According to HSE06, C15 GdPt2 has an atomic volume of 18.8 A^3/atom. As measured, it has a volume of 18.54 Å³/atom (diffraction). At the RPBE level, perovskite KZnF3 shows an atomic volume of 14.9 A^3/atom. When it is measured, the volume is 13.29 Å³/atom (diffraction). According to PBEsol, NaYTe4O10 (space group P4_2/nbc) has an atomic volume of 16.8 A^3/atom. When NaYTe4O10 (P42/nbc) is measured, the volume is 16.82 Å³/atom (298 K, diffraction). At the r2SCAN0 level, cubic TaC shows an atomic volume of 11.0 A^3/atom. In experiments on it, the volume is 11.04 Å³/atom (diffraction). According to revPBE, Na2Be4(B2O5)(BO3)2 (space group P1) has an atomic volume of 10.2 A^3/atom. According to r2SCANh, rutile MgF2 (space group P4_2/mnm) has an atomic volume of 10.8 A^3/atom. Experiment gives it a volume of 10.73 Å³/atom (diffraction). At the r²SCAN level, ScSI (space group Pmmn) shows an atomic volume of 31.1 A^3/atom. According to OFR2, HoNiSb (space group F-43m) has an atomic volume of 20.4 A^3/atom. In experiments on HoNiSb (F-43m), the volume is 20.46 Å³/atom (diffraction). According to SCAN, zinc arsenide (Zn3As2) (space group P4_2/nmc) has an atomic volume of 20.0 A^3/atom. When it is measured, the volume is 20.33 Å³/atom (diffraction). According to vdW-DF-cx, tetragonal LaC2 (space group I4/mmm) has an atomic volume of 16.6 A^3/atom. When it is measured, the volume is 16.95 Å³/atom (diffraction). According to r²SCAN, monoclinic GeP (space group C2/m) has an atomic volume of 22.8 A^3/atom. Experiment gives it a volume of 20.75 Å³/atom (90 K, diffraction). At the vdW-DF2 level, rubidium osmium oxide (RbOs2O6) (space group Fd-3m) shows an atomic volume of 15.5 A^3/atom. When RbOs2O6 (Fd-3m) is measured, the volume is 14.37 Å³/atom (300 K, diffraction).